crystal; space group; system; functional; remark; calculated band gap [eV]; experimental value
Mg4Mn3Ga3; Im-3; -; r2SCAN; -; 0.0; -
LiMn4FeW2O12; P1; -; r2SCAN+U; -; 1.9; -
nickel scandium aluminum sulfide NiScAlS4; Pnma; -; HSE06+D3; -; 2.4; -
LiSbN2; R-3m; -; HSE06; -; 3.3; -
aluminum telluride AlTe; P63/mmc; -; r2SCAN+rVV10; -; 1.1; -
Mn3Ni2Be20Al5 intermetallic; C2; -; PBEsol; -; 0.0; -
SrPb2; P-3m1; -; r2SCAN+rVV10; -; 0.0; -
manganese zirconium nitride MnZrN2; P3m1; -; HSE06; -; 2.1; -
FeOCl; Pca21; -; r2SCAN+U+rVV10; -; 2.5; FeOCl (Pmmn): band gap = 1.9 eV
LiHoCdP2; P4/nmm; -; r2SCAN; 4f levels left out; 0.0; -
BaMgAsF; P4/nmm; -; HSE06; -; 2.2; -
silver vanadium oxide Ag3VO4; R3m; -; DD-r2SCANH with spin-orbit coupling; -; 2.4; -
ZrOSe2; P21/m; no spin; r2SCAN+rVV10; -; 0.3; -
silver zinc indium selenide AgZnInSe3; Cm; -; HSE06; -; 0.9; -
FeCo3; P-6m2; -; OFR2; -; 0.0; -
lanthanum molybdenum oxide La2MoO6; P-3c1; -; HSE06; -; 3.5; La2MoO6 (I-42m): band gap = 3.65 eV (powder, absorption edge from reflection spectrum)